Compound  Symmetry  System  Theory  Remark  Result  experiment
LaPdAuSn2  P4/nmm  ε_[110] = +1.5%, uniaxial  DFT-r2SCAN  -  atomic volume 23.6 Å³/atom  -
C10H10Cl4N2Pt  C2/m  pressurized to 3 GPa  DD-r2SCANH  -  theoretical direct band gap 3.114 eV  -
Ta4FeIr3  I4/mmm  keeping the Hf4FeIr3 lattice  PBEsol+DMFT  -  largest lasting magnetic moment of any d shell in the paramagnetic regime 1.907 μB; largest instantaneous d-electron local moment 2.294 μB  -
AlBiS  Cmc2_1  (001) plane strained biaxially by -1%  DFT (LDA)  -  density of states within about 0.2 eV of the Fermi energy 0.130 states/eV per atom  -
LuOH  F-43m  -  DFT-r2SCAN  -  elastic stiffness coefficient c44 68.63 GPa; VRH Poisson's ratio 0.269; longitudinal sound velocity v_l (polycrystalline) 5.210 km s⁻¹; transverse sound velocity v_t of the polycrystalline aggregate 2.928 km s⁻¹; θ_D^el 430.6 K  -
SbS  P-3m1  -1% biaxial strain in the (0001) plane  PET-OMat-S+D3(BJ) (machine-learned potential)  -  E_strain 1.147 meV/atom; mean biaxial stress (tension positive) -0.724 GPa  -
BaHgSi  P6_3/mmc  -  DFT-r2SCAN  -  theoretical band gap 0.00 eV  -
P  P42/mnm  -  r2SCAN+D3(BJ)  -  atomic volume 18.3 Å³/atom  P (Cmce): volume = 19.03 Å³/atom (293 K, diffraction)
Al2Te3  Imm2  on the lattice of Ga2Te3  CHGNet 0.3.0 (machine-learned potential)  -  Hill shear modulus 6.42 GPa; VRH Young's modulus 17.44 GPa; VRH Poisson's ratio 0.357; longitudinal sound velocity v_l (polycrystalline) 2.514 km s⁻¹; transverse sound velocity v_t of the polycrystalline aggregate 1.184 km s⁻¹; θ_D^el 125.4 K  -
HfNb5CrN7  I4mm  -  DFT-r2SCAN  -  magnetic moment 0.21 μB per atom  -
SrSb4O6Br2  I4/mmm  -1.5% biaxial strain in the (001) plane  r2SCAN+D3(BJ)-ATM  -  atomic volume 17.8 Å³/atom  -
Pt3SSe3Te2  Cm  (001) plane strained biaxially by +2%  rMS-RPBEl  -  density of states within about 0.2 eV of the Fermi energy 0.304 states/eV per atom  -
AlB2-type vanadium diboride  P6/mmm  (0001) plane strained biaxially by -2.4%  LAK  -  density of states within about 0.2 eV of the Fermi energy 0.404 states/eV per atom; average Fermi velocity 5.002 10⁵ m/s; E_strain 23.93 meV/atom; mean biaxial stress (tension positive) -20.14 GPa  -
CaInBr3  R3m  -  DFT-r2SCAN  -  K_0 18 GPa  -
ordered Ge2.5Si2.5C2  R3m  pressurized to 2 GPa  DFT-PBEsol  -  atomic volume 14.7 Å³/atom  -
CeNF  R-3m  keeping the ThNF lattice  DFT-r2SCAN  -  θ_D^el 350.0 K  -
SrCa3Po4  Pm-3m  -  vdW-DF-C09  without LO-TO splitting  top zone-centre optical mode 150 1/cm  -
Co2AlSi2  P-3m1  -  DFT-r2SCAN  -  heat of formation -0.47 eV per atom  -
TaInF3  Pm-3m  -  DFT-PBEsol  doubtful: a missing or small moment may come from starting with too little spin, or none  density of states within about 0.4 eV of the Fermi energy 1.023 states/eV per atom  -
Ca6Si2NF  Fm-3m  -  LAK  -  theoretical direct band gap 0.529 eV  -
Au2CuIn4  R-3m  -  DFT-HSE06  without LO-TO splitting  top zone-centre optical mode 207 1/cm  -
Pb4SSeTe2  Imma  -  DFT-HSE06  -  theoretical band gap 0.99 eV  -
MgPt2Al  P4/mmm  -  DFT-PBEsol  -  lowest optical phonon frequency at Γ (imaginary shown as negative) 76.55 1/cm  -
HgGeH6  Fm-3m  -  r2SCAN+D3(BJ)  -  atomic volume 11.8 Å³/atom  -
Ti8V  I4/mmm  -  SG4  -  density of states within about 0.2 eV of the Fermi energy 2.056 states/eV per atom  -
Ag8In  I4/mmm  -  DFT-HSE06  -  heat of formation -0.04 eV per atom  -
Pb4Ga4GeS12  P-421c  +3.6% biaxial strain in the (001) plane  DFT-HSE06  -  strain perpendicular to the (001) plane -2.197 %  -
Pb2ZnGe2O7  P-42_1m  -  DFT-r2SCAN  -  heat of formation -1.67 eV per atom  -
vanadium metal (V)  Pm-3n  -  WC  -  density of states within about 0.2 eV of the Fermi energy 1.390 states/eV per atom  -
NaCaSb  F-43m  -  MS2  -  heat of formation -0.78 eV per atom  -
ZrNbVN3  Imm2  -  rSCAN  -  magnetic moment 0.28 μB per atom  -
ordered Cd0.2Hg0.8Te  I-4  -  DFT (LDA)  -  Hill shear modulus 16.41 GPa; VRH Young's modulus 44.87 GPa; elastic stiffness coefficient c11 73.83 GPa; elastic stiffness coefficient c12 44.80 GPa; elastic stiffness coefficient c13 49.95 GPa; elastic stiffness coefficient c33 68.28 GPa  Cd0.2Hg0.8Te (alloy, F-43m): Young's modulus = 48.1 GPa (single crystal, (111) face, Bridgman-grown)